Crystal & Symmetry & System & Theory & Volume [Å³ per atom] & measured \\
\hline
RaTl2GePo4 & P-421c, tetragonal & - & r²SCAN & 38.7 & - \\
FeTa2Te6 & C2/m, monoclinic & - & r2SCAN+rVV10 & 26.4 & - \\
rock-salt SrSe & Fm-3m & - & r²SCAN & 30.9 & volume = 30.23 Å³/atom (diffraction) \\
NdPd2Sb & P21/c, monoclinic & spin-unpolarized & r2SCAN+rVV10 & 21.1 & - \\
Ti3Nb2Sb & P-3c1, trigonal & - & r²SCAN & 18.0 & - \\
La2WO5(O2) & P-1, triclinic & - & r2SCAN+rVV10 & 13.2 & - \\
Ba2CuTaTe5 & P1, triclinic & - & r²SCAN & 34.2 & - \\
Ag5SbPON & P-1, triclinic & - & r2SCAN+rVV10 & 17.6 & - \\